When MgPb (space group Pmma, no. 51) (biaxially strained by +3% in the (001) plane, cell otherwise fixed) is calculated with r2SCAN, the average electron speed at the Fermi level is 11.53 10⁵ m/s and the average in-plane normal stress (+ tensile, − compressive) is 2.488 GPa.

We ran LDA on a sheet of MoReS4 (in-plane strain: +1.5%, biaxial) and found that its average DOS within approximately ±0.2 eV of the Fermi level is 0.525 states/eV per atom, its strain energy Es is 4.759 meV atom⁻¹ and its mean normal membrane stress (tension positive) is 1.642 N/m.

We ran PBE on ScTaFe3Pt3 (space group P-4m2, no. 115) (biaxially strained by +2% in the (001) plane, cell otherwise fixed) and found that its average DOS within approximately ±0.2 eV of the Fermi level is 0.614 states/eV per atom, its electron spin polarization in an energy window around EF is -87.91 %, its maximum local spin moment is 2.302 Bohr magnetons, its strain energy Es is 14.88 meV atom⁻¹ and its average in-plane normal stress (+ tensile, − compressive) is 7.602 GPa.

When fcc Pd is calculated with MACE-MPA-0 (machine-learned potential), the volume per atom is 15.5 Å³ per atom. Experiment gives it a volume of 14.71 Å³/atom (diffraction).

When PtNiGe (space group P3m1, no. 156) is calculated with PBE, the E_form is -0.29 eV atom⁻¹.

When SbInNi2O6 (space group R3, no. 146) (biaxially strained by +3% in the (0001) plane, cell otherwise fixed) is calculated with PBEsol, the total magnetic moment per atom is 0.00 μB per atom.

When LaYRh6Sn4 (space group P6/mmm, no. 191) is calculated with PET-OMat-S (machine-learned potential), the elastic modulus C44 is 59.14 GPa, the polycrystalline Poisson's ratio ν (Hill average) is 0.286, the longitudinal sound velocity vl (polycrystalline) is 4.773 km/s, the transverse acoustic velocity vT in polycrystalline form is 2.613 km/s and the elastic-constant Debye temperature TD is 318.9 K.

We ran r2SCAN+D3(BJ)-ATM on MoReS3Se (space group P3m1) (remark: doubtful: it includes the strain energy of another functional's geometry) and found that its E_form is -0.65 eV atom⁻¹.

We ran r2SCAN on a sheet of ZnAu2SiS4 and found that its valence band maximum below the vacuum level is 5.48 eV.

When HfZrSe2Te2 (space group P-3m1, no. 164) (under biaxial strain of +3% in the (0001) plane) is calculated with LDA, the average DOS within approximately ±0.2 eV of the Fermi level is 0.268 states/eV per atom.

We ran MACE-MPA-0 (machine-learned potential) on TaNb3AsP3 (space group Pmm2, no. 25) (uniaxial [100] strain of -1.5%) and found that its volume per atom is 15.9 Å³ per atom.

We ran LDA on θ-TaN (space group P-6m2) (at 9 GPa) and found that its theoretical energy gap is 0.00 eV. As measured, TaN (ε, hexagonal, P-62m) at ambient pressure has a band gap of 0 eV (a metal, no gap).

When a sheet of ordered MoS1.5Se0.5 (in-plane strain: +0.5%, biaxial) is calculated with PBEsol (remark: doubtful), the conduction band minimum below the vacuum level is 3.91 eV.

When CsCl-type RhAl is calculated with SevenNet-l3i5 (machine-learned potential) (remark: without LO-TO splitting), the top zone-centre optical mode is 251 cm-1.

When BiVC2 (space group P63mc, no. 186) (under biaxial strain of -1.2% in the (0001) plane) is calculated with SevenNet-0+D3(BJ) (machine-learned potential) (remark: doubtful: it relaxed to a cell whose proportions differ from the given one's by over 8%), the volume per atom is 14.4 Å³ per atom.

We ran LDA on In2Al4NSb5 (space group P3m1) (at 3 GPa) and found that its theoretical energy gap is 0.00 eV.